Computed values

crystal  space group  system  experiment  method  remark  result
MgGeN2  P3m1  -  -  DFT-PBE  -  Voigt–Reuss–Hill shear modulus 70.15 GPa; Young's modulus (Voigt–Reuss–Hill average) 177.9 GPa; C11 234.3 GPa; C12 88.34 GPa; C13 59.20 GPa; C33 268.1 GPa
alpha-tin monosulfide  Pnma  -  shear modulus 23.1 GPa (at room temperature, from the speeds of sound, on a sintered polycrystal), Young's modulus 39.6 GPa (ultrasonic pulse echo), Poisson's ratio 0.37 (ultrasonic pulse echo), longitudinal speed of sound 3715 m/s (ultrasonic pulse echo), transverse speed of sound 1701 m/s (ultrasonic pulse echo)  r2SCAN+rVV10  -  Voigt–Reuss–Hill shear modulus 21.34 GPa; Young's modulus (Voigt–Reuss–Hill average) 52.40 GPa; Poisson's ratio from the Hill-averaged bulk and shear moduli 0.228; polycrystalline longitudinal elastic wave velocity vl 3.452 km/s; transverse elastic wave velocity in the polycrystal 2.051 km/s
tetragonal Ba₂SrPBi  P4/mmm  -  -  DFT (LDA)  -  Voigt–Reuss–Hill shear modulus 18.52 GPa; Young's modulus (Voigt–Reuss–Hill average) 47.78 GPa; C11 70.92 GPa; C12 25.19 GPa; C13 15.65 GPa; C33 87.40 GPa
rhombohedral GaV₃Ti₃Ge  R3  -  -  PET-OMAD-S (machine-learned potential)  -  Voigt–Reuss–Hill shear modulus 49.69 GPa; Young's modulus (Voigt–Reuss–Hill average) 133.0 GPa; C11 202.9 GPa; C12 101.4 GPa; C13 110.0 GPa; C33 188.9 GPa
orthorhombic InBPSb  Pmm2  -  -  MACE-MPA-0 (machine-learned potential)  doubtful: the cell is unstable against strain in DFT  Voigt–Reuss–Hill shear modulus 9.62 GPa; Young's modulus (Voigt–Reuss–Hill average) 27.20 GPa; Poisson's ratio from the Hill-averaged bulk and shear moduli 0.414; polycrystalline longitudinal elastic wave velocity vl 3.478 km/s; transverse elastic wave velocity in the polycrystal 1.333 km/s; elastic Debye temperature θD 162.2 K
cubic strontium hafnate  Pm3̄m  P = 12 GPa  SrHfO3 (orthorhombic perovskite, Pnma) at ambient pressure: shear modulus 87.9 GPa (ceramic, 298 K, 91% dense, ultrasonic pulse-echo); SrHfO3 (perovskite, Pnma) at ambient pressure: Young's modulus 220 GPa (polycrystal, 91% dense)  DFT-r2SCAN  -  Voigt–Reuss–Hill shear modulus 125.3 GPa; Young's modulus (Voigt–Reuss–Hill average) 318.1 GPa; C11 480.0 GPa; C12 105.1 GPa; C44 95.13 GPa
Sn2CuO3  Cmm2  -  -  SevenNet-0 (machine-learned potential)  -  Voigt–Reuss–Hill shear modulus 10.91 GPa; Young's modulus (Voigt–Reuss–Hill average) 28.98 GPa; Poisson's ratio from the Hill-averaged bulk and shear moduli 0.328; polycrystalline longitudinal elastic wave velocity vl 2.811 km/s; transverse elastic wave velocity in the polycrystal 1.422 km/s; elastic Debye temperature θD 181.4 K
trigonal ZnSiN₂ (zinc silicon nitride)  P3m1  -  -  revPBE+D3(BJ)  -  Voigt–Reuss–Hill shear modulus 86.74 GPa; Young's modulus (Voigt–Reuss–Hill average) 223.9 GPa; C11 308.8 GPa; C12 120.5 GPa; C13 85.81 GPa
monoclinic ordered KO₃Br₀.₅Cl₀.₅  Cm  -  -  SevenNet-l3i5 (machine-learned potential)  -  Voigt–Reuss–Hill shear modulus 8.81 GPa; Young's modulus (Voigt–Reuss–Hill average) 22.28 GPa
hexagonal ordered Hg₀.₅Zn₀.₅Te  P6₃mc  -  -  PET-MAD-S 1.6 (machine-learned potential)  -  Voigt–Reuss–Hill shear modulus 18.07 GPa; Young's modulus (Voigt–Reuss–Hill average) 47.49 GPa; C11 64.89 GPa; C12 32.10 GPa; C13 26.99 GPa; C33 82.75 GPa
monoclinic GaIn₂As₃  Cm  -  -  MACE-MPA-0 (machine-learned potential)  -  Voigt–Reuss–Hill shear modulus 24.61 GPa; Young's modulus (Voigt–Reuss–Hill average) 64.01 GPa; Poisson's ratio from the Hill-averaged bulk and shear moduli 0.301; calculated Vickers hardness (empirical relation) 3.716 GPa; polycrystalline longitudinal elastic wave velocity vl 4.066 km/s; transverse elastic wave velocity in the polycrystal 2.171 km/s
orthorhombic ordered LiTa₀.₅Nb₀.₅O₃  Pmm2  -  -  MACE-MPA-0 (machine-learned potential)  -  Voigt–Reuss–Hill shear modulus 53.16 GPa; Young's modulus (Voigt–Reuss–Hill average) 135.6 GPa; Poisson's ratio from the Hill-averaged bulk and shear moduli 0.276; polycrystalline longitudinal elastic wave velocity vl 5.916 km/s; transverse elastic wave velocity in the polycrystal 3.293 km/s; elastic Debye temperature θD 464.3 K
tetragonal ordered Cd₀.₅Hg₀.₅Te  P4̄m2  -  -  Stillinger-Weber (force field)  -  Voigt–Reuss–Hill shear modulus 17.07 GPa; Young's modulus (Voigt–Reuss–Hill average) 45.15 GPa; C11 67.39 GPa; C12 26.27 GPa; C13 33.76 GPa; C33 59.77 GPa
monoclinic ZnSn₅SSe₅  Pm  -  -  PET-OMat-S (machine-learned potential)  -  Voigt–Reuss–Hill shear modulus 9.18 GPa; Young's modulus (Voigt–Reuss–Hill average) 23.64 GPa; Poisson's ratio from the Hill-averaged bulk and shear moduli 0.287; polycrystalline longitudinal elastic wave velocity vl 2.457 km/s; transverse elastic wave velocity in the polycrystal 1.342 km/s; elastic Debye temperature θD 144.3 K
MoTaAs3  C2/m  -  -  PET-MAD-S 1.6 (machine-learned potential)  -  Voigt–Reuss–Hill shear modulus 72.13 GPa; Young's modulus (Voigt–Reuss–Hill average) 176.9 GPa
rhombohedral ordered Zn₀.₅Cd₀.₅Se₀.₂₅Te₀.₇₅  R3m  -  -  PET-MAD-S 1.6 (machine-learned potential)  -  Voigt–Reuss–Hill shear modulus 18.04 GPa; Young's modulus (Voigt–Reuss–Hill average) 47.60 GPa; C11 71.85 GPa; C12 30.04 GPa; C13 27.83 GPa; C33 81.24 GPa